Computed values

hexagonal Na₃Sb (P6₃/mmc, No. 194); RPBE; lowest optical phonon at the zone centre (negative if imaginary) 43.86 cm⁻¹
monoclinic ordered GaSbSe₀.₅Te₂.₅ (Cm, No. 8); PBE+D3(BJ); density 6.543 g/cm³; mean distance to the nearest neighbour 2.804 Å; lattice constant a 19.27 Å; lattice constant b 4.089 Å; lattice constant c 7.141 Å; β of the conventional cell 97.12 °
tetragonal CuInSi (I4mm, No. 107); rev-vdW-DF2; formation energy 0.27 eV/atom
rhombohedral Mg₁₆GdAl₁₂ (R3m, No. 160); PBE+U; formation energy -0.07 eV/atom
diamond (C), biaxially strained by +0.5% in the (111) plane; r2SCAN+D3(BJ); lowest optical phonon at the zone centre (negative if imaginary) 1315 cm⁻¹
rhombohedral ordered Mg₀.₅Cd₀.₅S (R3m, No. 160), biaxially strained by -3% in the (101̄0) plane; HSE06@PBE; theoretical smallest direct gap 2.842 eV
trigonal ordered W₀.₅Mo₀.₅Se₀.₅Te₁.₅ (P3m1, No. 156); rev-vdW-DF2; volume 24.1 Å³/atom
trigonal MgZn₅O₆ (P3̄m1, No. 164), ε = -3% along [112̄0], all other strain components zero; PET-OMAD-S (machine-learned potential); energy relative to the unstrained cell 8.829 meV/atom; uniaxial stress, positive in tension -10.13 GPa
orthorhombic Ti₃W₃Ir₂ (Pmm2, No. 25), biaxially strained by -2.4% in the (001) plane; r²SCAN; longest distance from Ti to its first shell of neighbours 3.065 Å; strain normal to the (001) plane 1.482 %
orthorhombic SiO₂ (Ama2, No. 40); HSE06@PBE; theoretical smallest direct gap 7.494 eV; vs lab value: SiO2 (P42/mnm): optical gap 8.75 eV (single crystal, 290 K, optical absorption threshold)
Ga4PAs3 (I-42m); GGA-PBE; mean electron effective mass 0.03 m_e; vs lab value: GaP0.25As0.75 (alloy, F-43m): electron mass 0.15 m_e (5.7e+18 carriers per cm³, 300 K, n-type, reflectivity and Faraday rotation)
NaZn2Ge2 (I4/mmm), -1% uniaxial strain along [001]; MACE-MPA-0 (machine-learned potential); volume 19.8 Å³/atom